Simulation summary

Compound	Space group	Method	Result	expt.
monoclinic Nb2ZrTiO8	#6	GGA-PBEsol	ρ 5.923 g cm⁻³; mean nearest-neighbor separation 2.029 Å; cell length a 5.283 Å; b lattice parameter 3.260 Å; c 7.715 Å; β (conventional cell) 107.1 deg	-
monoclinic Li2TiO3	#15	GGA-PBEsol	ρ 3.560 g cm⁻³; mean nearest-neighbor separation 1.981 Å; cell length a 5.136 Å; b lattice parameter 8.558 Å; c 5.020 Å; β (conventional cell) 111.9 deg	Li2TiO3 (β, C2/c): density = 3.412 g/cm³ (ceramic, biphasic sample, nominal 50 mol% Li2TiO3 in Li4SiO4, XRD Rietveld refinement)
tetragonal Cu2IBr	#115	GGA-PBEsol	ρ 5.809 g cm⁻³; mean nearest-neighbor separation 2.472 Å; mean I–neighbor distance (4 nearest neighbors) 2.539 Å; mean Br–neighbor distance (4 nearest neighbors) 2.449 Å	-
Mg3Ag5	C222	GGA-PBEsol	ρ 7.341 g cm⁻³; mean nearest-neighbor separation 2.814 Å; cell length a 5.650 Å; b lattice parameter 8.619 Å; c 5.687 Å; mean Ag–neighbor distance (12 nearest neighbors) 2.909 Å	-
monoclinic PdPtGeSi	#8	DFT-LDA	ρ 11.08 g cm⁻³; mean nearest-neighbor separation 2.427 Å; cell length a 12.03 Å; b lattice parameter 7.168 Å; c 5.593 Å; β (conventional cell) 90.15 deg	-
orthorhombic In2PSb	#31	GGA-PBE	ρ 5.100 g cm⁻³; mean nearest-neighbor separation 2.649 Å; cell length a 4.450 Å; b lattice parameter 8.940 Å; c 6.260 Å; mean P–neighbor distance (4 nearest neighbors) 2.618 Å	-
monoclinic Al2Ni	#15	GGA-PBE	ρ 4.631 g cm⁻³; mean nearest-neighbor separation 2.585 Å; cell length a 4.543 Å; b lattice parameter 7.881 Å; c 4.836 Å; β (conventional cell) 111.0 deg	-
monoclinic HfTiTe4	#12	PBE+D3(BJ)	ρ 7.581 g cm⁻³; mean nearest-neighbor separation 2.792 Å; cell length a 14.52 Å; b lattice parameter 3.791 Å; c 6.568 Å; β (conventional cell) 116.7 deg	-
TaNb2Sb	Ama2	r2SCAN meta-GGA	ρ 11.04 g cm⁻³; mean nearest-neighbor separation 2.713 Å; cell length a 5.267 Å; b lattice parameter 7.470 Å; c 7.470 Å; mean Nb–neighbor distance (14 nearest neighbors) 3.067 Å	-
monoclinic Cd2V2O7	#12	GGA-PBEsol	ρ 4.715 g cm⁻³; mean nearest-neighbor separation 1.806 Å; cell length a 6.986 Å; b lattice parameter 9.056 Å; c 5.014 Å; β (conventional cell) 103.0 deg	a = 7.079, c = 4.976 Å (powder X-ray diffraction, on the paper's own axes)
trigonal BaPb2Zr2TiO9	#156	GGA-PBE	ρ 7.219 g cm⁻³; mean nearest-neighbor separation 2.139 Å; cell length a 5.842 Å; c 7.206 Å; mean Pb–neighbor distance (3 nearest neighbors) 2.559 Å; mean Ba–neighbor distance (3 nearest neighbors) 2.800 Å	-
In4AlAs2P2Sb	C2	GGA-PBEsol	ρ 5.068 g cm⁻³; mean nearest-neighbor separation 2.512 Å; cell length a 13.34 Å; b lattice parameter 5.996 Å; c 9.464 Å; β (conventional cell) 134.8 deg	-